Computed values

compound & symmetry & case & method & remark & result & measured \\
\hline
Ba$_{16}$GeO$_{17}$ & P1 & - & hybrid DFT (HSE06) & - & calculated E$_{g}$ 2.5 eV & - \\
Ca7Ge4Cl28 & P-1 & - & r2SCAN+rVV10 & - & calculated E$_{g}$ 4.2 eV & - \\
FeCu & P4/mmm & (100) surface & DFT (r2SCAN) & - & specific surface energy 2.3 J/m^2 & - \\
2H-SiC & P63mc & - & DFT (r2SCAN) & without LO-TO splitting & top zone-centre optical mode 846 cm-1 & SiC (3-layer polytype, F-43m): highest zone-centre phonon = 795 cm⁻¹ (Raman) \\
intermetallic WRe & P4/nmm & (111) face & DFT (r2SCAN) & - & specific surface energy 3.5 J/m^2 & - \\
TaAlSrBaO$_{6}$ & F$\bar{4}$3m & - & hybrid DFT (HSE06) & - & calculated minimum vertical gap between the valence and conduction bands 5.25 eV; calculated energy gap including spin-orbit interaction 5.15 eV; density 7.20 g/cm³; signed distance to the hull of all other phases (positive above) 19 meV atom⁻¹ & - \\
Rb2Tl2HgMn5Te8 & P21212 & - & r2SCAN+rVV10 & - & formation energy from the elements -0.6 eV/atom & - \\
Pb$_{7}$Rb$_{7}$BO$_{12}$ & R3 & temperature: 300 & Boltzmann equation in PET-MAD, on a structure that the potential relaxed and DFT didn't & - & mean LTC at room temperature (phonon Boltzmann equation, machine-learned force field) 0.58 W/m-K; κ$_{L}$ along the highest-κ$_{L}$ direction (BTE, MLIP, 300 K) 0.60 W/m-K; lowest principal lattice thermal conductivity (LTC) at room temperature from a phonon BTE calculation with a machine learning potential (MLP) 0.53 W/m-K; max-to-min anisotropy ratio of the phonon thermal conductivity at room temperature from BTE calculations with a machine-learned force field 1.11; average lattice thermal conductivity without isotope scattering at room temperature from the Boltzmann transport equation with a machine-learned interatomic potential 0.58 W/m-K; MLIP-predicted mean relative line width of the phonon modes at room temperature from the Peierls-Boltzmann equation 7.28 % & - \\
ScSbSe$_{2}$S & Pnma & carriers: electrons & HSE06 with spin-orbit coupling where it matters, over all directions & - & electron band mass 0.86 m_0 & - \\
lead gallium oxide (PbGa$_{2}$O$_{5}$) & C2/c & wavelength: 355, thickness: 2000, diameter: 80, bias: 5, gap: HSE06, bands: semilocal, shift: 0.54 & a photodiode's simulation (drift-diffusion from r2SCAN and HSE06, with an input set by hand) & with an input set by hand & PD bandwidth 3.91 GHz; QE (λ = 355 nm) 98 %; bandwidth × quantum efficiency 3.84 GHz; saturation current density J$_{sat}$ 430.2 A/cm² & - \\
Nb$_{2}$ScCN$_{2}$ & P$\bar{3}$m1 & - & DFT (r2SCAN) & - & B$_{0}$ 271 GPa & - \\
titanium oxide (TiO$_{2}$) & C2/m & - & hybrid DFT (HSE06) & - & calculated E$_{g}$ 4.5 eV & TiO2 (anatase, I41/amd): band gap = 3.3 eV (powder, UV-vis diffuse reflectance) \\
intermetallic Ni$_{2}$RhIr$_{2}$ & Cm & - & r2SCAN+rVV10 & - & average volume per atom 13 Å^3/atom & - \\
Si$_{4}$TeO$_{11}$ & R$\bar{3}$c & - & DFT (r2SCAN) & - & calculated E$_{g}$ 4.0 eV & - \\
sodium magnesium iron hydride (NaMg$_{7}$Fe$_{4}$H$_{24}$) & P$\bar{4}$3m & - & DFT (r2SCAN) & - & density 2.76 g/cm³; signed distance to the hull of all other phases (positive above) 36 meV atom⁻¹; cohesive energy per atom 2.70 eV/atom; total DOS at the Fermi energy 0.22 per eV per atom & - \\
chalcopyrite AlAgSe$_{2}$ & - & - & hybrid DFT (HSE06) & - & calculated minimum vertical gap between the valence and conduction bands 2.34 eV; calculated energy gap including spin-orbit interaction 2.29 eV & band gap = 2.55 eV \\
PdRb$_{6}$Ge$_{4}$Cl$_{24}$ & Cm & (100) face & r2SCAN+rVV10 & - & specific surface energy 0.2 J/m^2 & - \\
vanadium oxide (V$_{2}$O$_{5}$) & Cc & - & r2SCAN+U & - & shear modulus 25 GPa; Young's modulus 60 GPa & - \\
lithium copper silicide (Li$_{5}$Cu$_{2}$Si$_{2}$) & P$\bar{3}$m1 & (0001) face & DFT (r2SCAN) & - & specific surface energy 0.6 J/m^2 & - \\
rambergite (MnS) & - & - & DFT (r2SCAN) & - & formation energy from the elements -1.1 eV/atom & MnS (amorphous): formation enthalpy = -51.1 kcal/mol, or -1.11 eV/atom (298 K, precipitated, pink) \\
In$_{7}$GeO$_{12}$ & R$\bar{3}$ & - & DFT (r2SCAN) & - & average volume per atom 13 Å^3/atom & - \\
Al$_{6}$SiTe$_{3}$O$_{20}$ & Cmmm & (100) face & DFT (r2SCAN) & - & specific surface energy 1.2 J/m^2 & - \\
terbium vanadium boride (TbVB$_{4}$) & Pbam & - & phonons alone in PBEsol, at 300 K & - & electron mean free path at room temperature 11.3 nm & - \\
iron fluoride (FeF$_{4}$) & C2/c & - & r2SCAN+U & - & shear modulus 16 GPa; Young's modulus 39 GPa & - \\